DFT results

- CsKH2 (space group R3m): MACE-MPA-0 (machine-learned potential) atomic volume 26.6 Å³ per atom
- monoclinic CdAlSiN3 (space group P2_1), (100)-plane biaxial strain: +1.5%: DFT-PBEsol atomic volume 11.5 Å³ per atom
- orthorhombic Al2O3 (space group Pbcn): DD-r2SCANH theoretical bandgap energy 9.46 eV [observed: Al2O3 (hR10, R-3c): band gap 8.7 eV (ceramic, >99% purity)]
- tetragonal BaSr2Mg (space group P4/mmm): DFT-r2SCAN intrinsic resistivity at 300 K 49.3 uOhm cm
- tetragonal MgHfN2 (space group I4_1/amd): SCAN0 theoretical bandgap energy 2.73 eV
- rhombohedral MgHg3ZnS5 (space group R3m): MACE-MPA-0 (machine-learned potential) heat of formation -0.50 eV per atom
- wolframite-type ScNbO4 (space group P2/c), cell parameters taken from InNbO4: DFT-HSE06 theoretical minimum direct energy gap 5.022 eV [observed: unstrained ScNbO4 (monoclinic wolframite-type, P2/c): band gap 4.8 eV (powder, UV-vis diffuse reflectance)]
- cubic NbMn4Pb (space group F-43m): DFT (LDA) (remark: doubtful) heat of formation 0.16 eV per atom